Computed values

crystal & space group & method & remark & highest Γ-point phonon frequency [cm-1] & observed \\
\hline
niobium arsenide & I4$_1$md & SevenNet-l3i5 (machine-learned potential) & without LO-TO splitting & 246 & highest zone-centre phonon 268 cm⁻¹ (at room temperature, by Raman spectroscopy, on a single crystal) \\